Simulation summary

| Formula | Symmetry | Case | Functional | Remark | Result | experimental value |
|---|---|---|---|---|---|---|
| TaCd3 | #221 | +1% (001) biaxial strain | DFT-PBE | - | density of states within about 0.2 eV of the Fermi energy 0.395 states/eV per atom; Fermi-surface average of vF 5.011 10⁵ m/s; strain-induced change in total energy 1.185 meV per atom; avg. in-plane stress (+ = tension) 1.168 GPa | - |
| ordered TiW0.5Mo0.5Te4 | #187 | +1.6% strain applied along the [1-100] axis | optB88-vdW | - | density of states within about 0.4 eV of the Fermi energy 0.398 states/eV per atom | - |
| vacancy-ordered double perovskite rubidium hexabromotellurate(IV) | - | - | MACE-MPA-0 (machine-learned potential) | - | isotropic aggregate VP 2.012 km s⁻¹; isotropic aggregate VS 1.085 km s⁻¹; Debye temperature ΘD from the average sound velocity 106.9 K | - |
| zinc-blende indium monophosphide | - | ε_biax = +2% in the (001) plane, all other strains zero | GFN1-xTB (tight binding) | without LO-TO splitting | highest phonon wavenumber at q = 0 (without LO–TO splitting) 311 cm-1 | unstrained InP (zinc blende (B3), F-43m): highest zone-centre phonon = 306.9 cm⁻¹ (confocal micro-Raman) |
| CsCuCl3 | C2221 | +0.5% biaxial strain in the (001) plane | SevenNet-0 (machine-learned potential) | - | V/N 29.2 Å^3/atom | unstrained CsCuCl3 (P6122): volume = 26.94 Å³/atom (diffraction) |
| LaAgV2O6 | P4/mmm | at 4 GPa | PET-OMat-S (machine-learned potential) | - | V/N 11.5 Å^3/atom | - |
| CrFeBr6 | - | nanosheet | DFT-PBEsol | not the ground state | largest single-site spin moment (m_max) 3.757 μB | - |
| cubic strontium titanium trioxide | #221 | +1% strain applied along the [001] axis | DFT-r2SCAN | - | calculated band gap 2.30 eV | unstrained SrTiO3 (perovskite, Pm-3m): band gap = 3.25 eV (ellipsometry) |
| ordered Ga1.5Al0.5O3 | #8 | +1.6% strain applied along the [010] axis | PET-MAD-S 1.6+D3(BJ) (machine-learned potential) | - | V/N 10.2 Å^3/atom | - |
| MnFePt6 | #225 | - | DFT-r2SCAN | not the ground state; doubtful: it includes the strain energy of another functional's geometry | E_f -0.40 eV/atom | - |
| InAl2N3 | #156 | - | PBE0@PBE | - | calculated band gap 2.97 eV | - |
| AlNbC2 | #186 | - | DFT-PBEsol | doubtful | V/N 12.8 Å^3/atom | - |
| WReS2Se2 | #6 | - | DFT-PBE | doubtful: it includes the strain energy of another functional's geometry | E_f -0.46 eV/atom | - |
| ordered Sn0.3125Ge0.3125Si0.375 | #8 | +2.25% (001) biaxial strain | PET-OMat-S (machine-learned potential) | - | V/N 26.8 Å^3/atom | - |
| Ga2BSb3 | #156 | - | PBE+D3(BJ) | - | density of states within about 0.2 eV of the Fermi energy 0.039 states/eV per atom | - |
| Mo6Al7 | #166 | - | DFT-PBEsol | - | density of states within about 0.4 eV of the Fermi energy 0.563 states/eV per atom | - |
| CdHg2STe2 | P3m1 | - | DFT (LDA) | without LO-TO splitting | highest phonon wavenumber at q = 0 (without LO–TO splitting) 266 cm-1 | - |
| LaCu2InO4 | #12 | ε_biax = +2% in the (001) plane, all other strains zero | SevenNet-0 (machine-learned potential) | - | strain-induced change in total energy 9.500 meV per atom; avg. in-plane stress (+ = tension) 4.460 GPa | - |
| CoNi2Sn6 | #139 | -2.4% (001) biaxial strain | DFT (LDA) | - | density of states within about 0.2 eV of the Fermi energy 0.364 states/eV per atom; strain-induced change in total energy 14.02 meV per atom; avg. in-plane stress (+ = tension) -5.114 GPa | - |
| ordered Cd0.5Mg0.5S | #160 | +1.5% (0001) biaxial strain | SevenNet-0 (machine-learned potential) | - | strain-induced change in total energy 3.245 meV per atom; avg. in-plane stress (+ = tension) 1.389 GPa | - |
| PbS2O5 | #14 | ε_biax = +3% in the (001) plane, all other strains zero | DFT-PBEsol | - | mean nearest-neighbor separation 1.651 Å; minimum first-shell distance around Pb 2.478 Å; longest Pb bond length in the first coordination shell 3.306 Å | - |
| Zr2Si | I4/mcm | +4.5% biaxial strain in the (001) plane, other dimensions held | DFT (LDA) | - | density of states within about 0.2 eV of the Fermi energy 0.500 states/eV per atom | - |
| MnP-type FeAs | Pnma | +1.5% biaxial strain in the (100) plane, other dimensions held | DFT-PBE | doubtful | density of states within about 0.2 eV of the Fermi energy 0.229 states/eV per atom | - |
| Al3Nb3C4 | #156 | - | DFT-PBEsol | - | V/N 12.4 Å^3/atom | - |